[PET-MAD-S 1.6+D3(BJ) (machine-learned potential)] SrBi2O4 (space group C2/m, monoclinic), +2% [001] uniaxial strain (remark: without LO-TO splitting): highest Γ-point phonon frequency = 678 1/cm
[r2SCAN-L] SrMgIrGa (space group R3m): calculated band gap = 0.00 eV
[rVV10] TiPtS2Se2 (space group P-3m1), at 6 GPa: lowest q = 0 optical phonon frequency ν_opt (minus sign if imaginary) = 52.49 1/cm
[r²SCAN] Au4Li (space group I4/mmm, tetragonal), constrained to the Au4Cu lattice: D(E) averaged from about 0.2 eV below to about 0.2 eV above EF = 0.284 states/eV per atom, intraband plasma frequency ωp (isotropic average) = 8.111 eV, bare in-plane plasma frequency ωp,ab = 8.360 eV, ħω_p,c = 7.589 eV, orientationally averaged ρλ figure of merit = 9.559 10⁻¹⁶ Ω m², ab-plane ρ × λ = 8.976 10⁻¹⁶ Ω m²
[PBEsol] W2IrCo (space group I4/mmm): B0 = 334 GPa
[MACE-MPA-0 (machine-learned potential)] Sc2SnSe (space group R-3m, rhombohedral): G_VRH = 33.55 GPa, Hill Young's modulus EH = 86.68 GPa, single-crystal elastic constant C11 = 99.90 GPa, single-crystal elastic constant C12 = 39.58 GPa, single-crystal elastic constant C13 = 60.13 GPa, single-crystal elastic constant C33 = 114.3 GPa
[PBEsol] Sr2Hf3O8 (space group C2/m), at 1.5 GPa: static dielectric constant κ = 14.6
[PBEsol] Na3WO3F3 (space group R3, rhombohedral): G_VRH = 25.09 GPa, Hill Young's modulus EH = 63.91 GPa, single-crystal elastic constant C11 = 88.18 GPa, single-crystal elastic constant C12 = 35.61 GPa, single-crystal elastic constant C13 = 28.79 GPa
[PBEsol] FrBiF6 (space group R-3, rhombohedral) (remark: doubtful): hole eff. mass (directional harmonic avg.) = 3.720 m₀
[SOGGA] V2RhC (space group R3m, rhombohedral): D(E) averaged from about 0.2 eV below to about 0.2 eV above EF = 0.743 states/eV per atom, Fermi velocity averaged over the Fermi surface = 2.766 10⁵ m/s
[PET-OMat-S (machine-learned potential)] SrZnGa (space group P63/mmc, hexagonal): E_f = -0.37 eV atom⁻¹
[PBEsol] hexagonal LiO, under biaxial strain of +1% in the (11-20) plane: lowest q = 0 optical phonon frequency ν_opt (minus sign if imaginary) = 119.9 1/cm, average electronic part of the relative permittivity = 3.142, n_avg (long-wavelength limit, mean over directions) = 1.772
[PBEsol+DMFT] Gd2Ni2GeSi (space group P-6m2, hexagonal): largest persistent d-electron local moment in the paramagnet = 0.109 μB, maximum instantaneous local moment of a d shell = 1.016 μB, QP mass enhancement = 1.194
[AM05+SOC] Li3Hf2ZrSe6 (space group P-31m, trigonal) (remark: doubtful: it includes the strain energy of another functional's geometry): E_f = -1.32 eV atom⁻¹
[r2SCAN50] AsOF (space group Pna21, orthorhombic), +3% strain along [001], no Poisson relaxation: calculated band gap = 8.34 eV
[r²SCAN] ScCu3 (space group P63/mmc, hexagonal): D(E) averaged from about 0.2 eV below to about 0.2 eV above EF = 0.521 states/eV per atom
[HSE06] ceria (CeO2), under +4.5% shear between [001] and [110]: calculated band gap = 3.51 eV; vs measured: unstrained CeO2 (fluorite, Fm-3m): band gap = 3.2 eV (single crystal, UV-visible absorption)
[r2SCAN+rVV10] Co2FeAl (space group Fm-3m), -3% biaxial strain in the (001) plane: D(E) averaged from about 0.2 eV below to about 0.2 eV above EF = 0.253 states/eV per atom, Fermi velocity averaged over the Fermi surface = 6.359 10⁵ m/s, near-EF spin polarization = 46.43 %, maximum local spin moment = 2.918 μB, ΔE vs. the undeformed cell = 19.49 meV atom⁻¹, mean in-plane stress (negative in compression) = -9.404 GPa; vs measured: CoFe0.5Al0.5 (Pm-3m): ordered moment = 2.68 μB (film, 10 nm, for Fe, 300 K, XMCD sum rules)
[HSE06] B2 FeSi, +2% equibiaxial strain in (111), other strain components zero: D(E) averaged from about 0.2 eV below to about 0.2 eV above EF = 0.050 states/eV per atom, ΔE vs. the undeformed cell = 14.72 meV atom⁻¹, mean in-plane stress (negative in compression) = 11.09 GPa
[r²SCAN] BaPt2As (space group I-42d), -3% uniaxial strain along [110], other dimensions held: D(E) averaged from about 0.2 eV below to about 0.2 eV above EF = 0.261 states/eV per atom, uniaxial stress (+ tensile, − compressive) = -2.772 GPa
[HSE06] AuSb (space group Cmcm, orthorhombic): calculated band gap = 0.00 eV
[r2SCAN+rVV10] Ti2BiSb3 (space group Fmm2, orthorhombic): D(E) averaged from about 0.4 eV below to about 0.4 eV above EF = 0.398 states/eV per atom
[r²SCAN] Pb2PtSeS2 (space group C2/c): cell volume per atom = 24.0 Å³ per atom
[r²SCAN] MnHfF6 (space group P-1, triclinic): net magnetization = 0.00 Bohr magnetons per atom
[rVV10] NiGe (space group P4/nmm, tetragonal), under biaxial strain of -3% in the (110) plane: D(E) averaged from about 0.2 eV below to about 0.2 eV above EF = 0.366 states/eV per atom, Fermi velocity averaged over the Fermi surface = 5.209 10⁵ m/s, ΔE vs. the undeformed cell = 24.93 meV atom⁻¹, mean in-plane stress (negative in compression) = -10.52 GPa
[PBEsol] Ca2LaTaO6 (space group C2/m, monoclinic), under +2.25% shear between [100] and [010]: calculated band gap = 3.42 eV
[PBEsol on HSE06 bands + SOC] ZrSiC2 (space group P3m1), +1.2% biaxial strain in the (0001) plane (remark: doubtful): μh (300 K, perpendicular to the strained plane) = 77.87 cm²/Vs
[WC] CaZnBr2 (space group R-3m, rhombohedral) (remark: without LO-TO splitting): highest Γ-point phonon frequency = 257 1/cm
[r²SCAN] Pb6SSe5 (space group C2/m, monoclinic) (remark: doubtful): hole eff. mass (directional harmonic avg.) = 0.138 m₀
[HSE06] MgSc2O (space group R3m, rhombohedral): calculated band gap = 0.00 eV
[MACE-MPA-0 (machine-learned potential)] Mg2Zn2STe3 (space group Pmm2, orthorhombic): E_f = -0.76 eV atom⁻¹
[LDA] MgRuCoSi (space group F-43m, cubic), constrained to the MgRuRhSi lattice: net magnetization = 0.00 Bohr magnetons per atom